{"compound": "InB₂", "space_group": "P6/mmm", "method": "WC", "remark": "doubtful", "index of refraction n for 589 nm light": 0.432}
{"compound": "Ba₃In₂O₆", "space_group": "I4/mmm", "system": "biaxial ε∥ = -1.6%, (001) plane", "method": "DFT-HSE06", "index of refraction n for 589 nm light": 2.020, "589 nm extinction coefficient": 0.000, "index of refraction n for 193 nm light": 2.311, "193 nm extinction coefficient": 0.361}
{"compound": "Sb₂Te₂Se", "space_group": "Immm", "method": "MVS", "remark": "doubtful", "index of refraction n for 589 nm light": 4.310}
{"compound": "MoTe₂", "space_group": "P6̄m2", "system": "under an applied pressure of 2 GPa", "method": "GW (G₀W₀@PBEsol)", "remark": "doubtful", "index of refraction n for 589 nm light": 4.590, "lab value": "MoTe2 (2H, P63/mmc) at ambient pressure: refractive index = 4.84 (at 1550 nm, in the basal plane, spectroscopic ellipsometry)"}
{"compound": "Mn₆BSi₂", "space_group": "P6̄2m", "system": "treated as non-magnetic", "method": "DFT-PBEsol", "index of refraction n for 589 nm light": 2.886, "index of refraction n for 193 nm light": 1.927, "193 nm extinction coefficient": 1.994}
{"compound": "HfS₅", "space_group": "Cmcm", "method": "mTASK", "index of refraction n for 589 nm light": 2.809, "index of refraction n for 193 nm light": 2.719, "193 nm extinction coefficient": 1.183}
{"compound": "Nb8Ta3AlMo4", "space_group": "Pm-3m", "method": "DFT-r2SCAN", "remark": "doubtful: two programs disagree under PBEsol", "index of refraction n for 589 nm light": 3.029, "589 nm extinction coefficient": 3.767}
{"compound": "Ti₂Ru₂In", "space_group": "P4/mbm", "method": "DFT-r2SCAN", "remark": "doubtful: two programs disagree under PBEsol", "index of refraction n for 589 nm light": 3.496}
{"compound": "SnPbSeTe", "space_group": "P4/nmm", "system": "biaxial ε∥ = -0.75%, (001) plane", "method": "rev-vdW-DF2", "remark": "doubtful", "index of refraction n for 589 nm light": 4.697, "589 nm extinction coefficient": 4.409}
{"compound": "LaAsS", "space_group": "Pnma", "method": "DFT-PBEsol", "index of refraction n for 589 nm light": 3.188, "index of refraction n for 193 nm light": 1.889, "193 nm extinction coefficient": 2.264}
{"compound": "Rb₂Ga₂PbSn", "space_group": "P4mm", "method": "r²SCAN+D3(BJ)", "index of refraction n for 589 nm light": 2.727, "index of refraction n for 193 nm light": 0.413, "193 nm extinction coefficient": 1.620}
{"compound": "Ga₆As₃P₂Sb", "space_group": "Cm", "system": "+3% uniaxial deformation along [001]", "method": "DFT-PBEsol", "remark": "doubtful", "index of refraction n for 589 nm light": 4.332, "589 nm extinction coefficient": 1.579}
{"compound": "Tl₂SnSeTe", "space_group": "P2₁/m", "system": "at the lattice parameters of K₂SnSeTe", "method": "DFT-PBEsol", "index of refraction n for 589 nm light": 4.044, "589 nm extinction coefficient": 2.142, "index of refraction n for 193 nm light": 0.777, "193 nm extinction coefficient": 1.546}
{"compound": "TiPt₃", "space_group": "Pmmn", "system": "at the lattice parameters of TiNi₃", "method": "DFT-PBEsol", "remark": "doubtful: two programs disagree under PBEsol", "index of refraction n for 589 nm light": 4.152, "index of refraction n for 193 nm light": 1.419, "193 nm extinction coefficient": 2.585}
{"compound": "KRuS₃", "space_group": "R3̄m", "method": "DFT-r2SCAN", "remark": "doubtful: two programs disagree under PBEsol", "index of refraction n for 589 nm light": 2.383}
{"compound": "HgSnSe", "space_group": "P4/nmm", "method": "DFT-r2SCAN", "remark": "doubtful", "index of refraction n for 589 nm light": 4.460, "589 nm extinction coefficient": 3.326}